crystal	space group	case	theory	remark	ω_max(Γ) [cm-1]	measured
rhombohedral Ge4TeSe3	R3m	at a pressure of 8 GPa	DFT-PBEsol	without LO-TO splitting	186	-
rock-salt ScN	Fm-3m	+3% biaxial strain in the (001) plane	DFT-PBEsol	without LO-TO splitting	359	ScN (Fm-3m): highest zone-centre phonon = 340.7 cm⁻¹ (film, spectroscopic ellipsometry)
hexagonal AlBNAs	P-6m2	same cell size and shape as AlBNP	PBE+D3(BJ)	without LO-TO splitting	1062	-
trigonal GaInP2	P3m1	-	DFT (LDA)	without LO-TO splitting	372	GaInP2 (alloy, F-43m): highest zone-centre phonon = 372 cm⁻¹ (infrared transmission)
ZrSeS	P213	-	SevenNet-l3i5 (machine-learned potential)	without LO-TO splitting	226	-
C15 SrIr2	-	-	PET-OMat-S (machine-learned potential)	without LO-TO splitting	175	-
tetragonal NiCuAl2	P4/mmm	-	MACE-MPA-0 (machine-learned potential)	without LO-TO splitting	328	-
rutile MgF2	P42/mnm	-	DFT-r2SCAN	without LO-TO splitting	518	highest zone-centre phonon = 511.2 cm⁻¹ (rutile, single crystal, 300 K, Raman spectroscopy)
Pt2NiGe2	Amm2	-	MACE-MPA-0 (machine-learned potential)	without LO-TO splitting	230	-
orthorhombic MgZnO2	Pmc21	under uniaxial strain of -0.8% in the [100] direction	rigid-ion Morse (force field)	without LO-TO splitting	644	-
BaGa5	P6/mmm	-	MACE-MPA-0 (machine-learned potential)	without LO-TO splitting	145	-
tetragonal WO3	P4/nmm	-	PET-MAD-S 1.6 (machine-learned potential)	without LO-TO splitting	1023	-
In6P5As	C222	-0.8% biaxial strain in the (001) plane	GFN1-xTB (tight binding)	without LO-TO splitting	347	-
rhombohedral CdHgSSe	R3m	under biaxial strain of -1% in the (0001) plane	Stillinger-Weber (force field)	without LO-TO splitting	348	-
rhombohedral CdZnTe2	R3m	-	MACE-MPA-0 (machine-learned potential)	without LO-TO splitting	158	-
cubic MgAuF3	Pm-3m	-	DFT-PBEsol	without LO-TO splitting	525	-
monoclinic Pb5CdS6	C2/m	-	SevenNet-0 (machine-learned potential)	without LO-TO splitting	245	-
trigonal KNaSi7	P3m1	-	PET-OMat-S (machine-learned potential)	without LO-TO splitting	351	-
trigonal Ga3AlAs4	P3m1	uniaxial [0001] strain of +1.5%, laterally clamped	DFT-PBEsol	without LO-TO splitting	355	-
tetragonal ZnCd3Se4	I-42m	uniaxial [110] strain of -2.4%, laterally clamped	PBE+D3(BJ)	without LO-TO splitting	202	-
tetragonal PbSnHf2O6	P4/mmm	-	DFT-PBEsol	without LO-TO splitting	773	-
vacancy-ordered double perovskite Cs2HfI6	-	under biaxial strain of +2% in the (110) plane	PET-OMAD-S (machine-learned potential)	without LO-TO splitting	151	-
AlAs	-	under biaxial strain of -3% in the (110) plane	DFT-PBEsol	without LO-TO splitting	373	unstrained AlAs (zinc blende, F-43m): highest zone-centre phonon = 363 cm⁻¹ (Raman)
tetragonal BaLaGaO4	I4mm	under uniaxial strain of -3% in the [001] direction	DFT-PBE	without LO-TO splitting	530	-